compound; space group; case; functional; result; observed
Sc2ZrGe2; P4/mbm; -; r2SCAN meta-GGA; calculated energy gap 0.00 eV; -
ScSeCl; Pmmn, orthorhombic; -; r²SCAN+rVV10; calculated lowest direct bandgap 1.74 eV; -
MgHg2; I4/mmm, tetragonal; compare: mixture; DFT-LDA; "V_LDA 20.23 Å^3/atom; E_f (LDA) -0.247 eV atom⁻¹"; volume = 21.60 Å³/atom (diffraction), formation enthalpy = -60.5 kJ/mol (298 K, Knudsen effusion mass spectrometry)
Nb2V2O7F5; P1, triclinic; -; r²SCAN+rVV10; "largest atomic magnetic moment 0.60 Bohr magnetons; magnetic polarization J 0.00 T; magnetic energy difference ΔE = E_other − EFM (lowest-energy other order) -9 meV per magnetic atom"; -
Ti4AlCO2; P6_3/mmc, hexagonal; -; r2SCAN meta-GGA; magnetic moment per atom 0.00 μB/atom; -
silver(I) chloride (AgCl); F-43m, cubic; -; r²SCAN+rVV10; formation energy per atom -0.58 eV atom⁻¹; AgCl (Fm-3m): formation enthalpy = -127 kJ/mol (298 K)
orthorhombic SrFe2As2; Fmmm; -; DFT (PBE); mean atomic volume 18.9 Å^3/atom; volume = 18.92 Å³/atom (diffraction)
Zr2Re3Fe; P6_3/mmc, hexagonal; -; r2SCAN meta-GGA; magnetic moment per atom 0.00 μB/atom; -
NaLaVO4; I4mm, tetragonal; -; r²SCAN+U; ρ_calc 5.18 g/cm3; -
KLiMn2O5; P1, triclinic; -; DFT (PBEsol); mean atomic volume 11.5 Å^3/atom; -
KAlTe2; C2/c, monoclinic; -; r2SCAN meta-GGA; "ρ_calc 3.58 g/cm3; cohesion energy 3.19 eV atom⁻¹"; -
AgNiF4; P2/m, monoclinic; -; r²SCAN+U; mean atomic volume 13.2 Å^3/atom; -